formula  symmetry  case  functional  remark  V/N [Å³ per atom]  measured
Ta2Co3Ir  R-3m, #166  -  r2SCAN meta-GGA  -  13.7  -
La3RuSn  Fmmm, #69  -  r2SCAN meta-GGA  -  28.3  -
Ni3Cu5  P4mm, #99  -1% strain applied along the [110] axis  EAM (force field)  -  11.6  -
Zr9Pd11  I4/m, #87  -  r2SCAN meta-GGA  -  18.4  -
KLiSeO4  I-4m2, #119  -  r2SCAN meta-GGA  -  23.4  -
V2Cr3  I4/mmm, #139  -  DFT (PBEsol)  -  11.7  -
ZrPdNiAl  P-6m2  -  r2SCAN meta-GGA  -  15.8  -
ordered AlTe0.5Se0.5  P-3m1, #164  -  vdW-DF-cx  -  28.0  -
FeNi9Zn2  P4/mmm, #123  (001) in-plane biaxial strain of -1%  PET-OMat-S (machine-learned potential)  -  11.1  -
Y2Co5Sb2  P4/mmm, #123  -  DFT-LDA  -  16.1  -
VCrCl4I2  C2/m, #12  -  r2SCAN+rVV10  not the ground state  28.4  -
ordered Hg0.8Zn0.2Se  R-3m, #166  -  DFT (PBEsol)  -  22.0  -
C14 TaCo2  P63/mmc  +1.5% uniaxial strain along [11-20]  r2SCAN meta-GGA  -  12.4  unstrained TaCo2 (Fd-3m): volume 12.59 Å³/atom (diffraction)
MnCuSn  Pnma, #62  -  PET-OMat-S (machine-learned potential)  -  16.6  -
CaScS2  R-3m, #166  -  DFT-LDA  -  18.7  -
HfZrPtS6  P3m1, #156  -  DFT-LDA  -  19.6  -